Simulation summary

* calcium tungstate (CaWO4) (No. 13), ε_biax = -0.8% in the (100) plane: r2SCAN+rVV10 calculated minimum direct band gap 4.048 eV
* MgTe (R-3m), +1% biaxial strain in the (0001) plane, other dimensions held: DD-r2SCANH calculated minimum direct band gap 3.519 eV; vs experiment: unstrained MgTe (F-43m): band gap 3.6 eV
* At1 Cl3 (No. 36), under +1.8% shear between [100] and [001]: HSE06+D3 (remark: doubtful: it relaxed to a cell whose proportions differ from the given one's by over 8%) calculated minimum direct band gap 2.524 eV, elastic strain energy 0.084 meV atom⁻¹, shear component of the stress tensor 0.043 GPa
* SiSn (P63mc), +1% biaxial strain in the (0001) plane: LDA calculated minimum direct band gap 0.156 eV
* K2 Li1 Na1 S1 Se1 (No. 25), ε_biax = -1% in the (100) plane: HSE06 calculated minimum direct band gap 3.534 eV
* BaCu2O2 (I41/amd), +1.5% shear strain between [100] and [001]: sX-LDA calculated minimum direct band gap 2.990 eV
* SrCaNBr (R3m): RS-DDH calculated minimum direct band gap 3.598 eV
* Cl1 F1 I1 Lu1 (No. 160): HISS calculated minimum direct band gap 4.376 eV
* Al4AsSb3 (I-42m): HSE06 calculated minimum direct band gap 1.675 eV
* Br2 K1 (No. 12), ε_biax = +4.5% in the (100) plane: HSE06 calculated minimum direct band gap 3.413 eV, elastic strain energy 5.940 meV atom⁻¹, mean biaxial stress (tension positive) 0.544 GPa
* Al2B3N4P (Imm2): PBEsol calculated minimum direct band gap 0.821 eV
* Cd3 Mg1 S2 Se2 (No. 160), external pressure of 1.5 GPa: LDA calculated minimum direct band gap 0.752 eV
* H2 Hf1 S1 (No. 31): GW (G0W0@HSE06) calculated minimum direct band gap 1.030 eV
* Ba2 Ca2 Ge1 S8 Si1 (No. 6): r2SCAN+rVV10 calculated minimum direct band gap 3.085 eV
* Cl1 Cs2 I3 Sr1 (No. 71): DD-RSH-CAM calculated minimum direct band gap 6.599 eV
* Cd2 P3 Sb1 Sn2 (No. 5): r2SCAN0 calculated minimum direct band gap 1.540 eV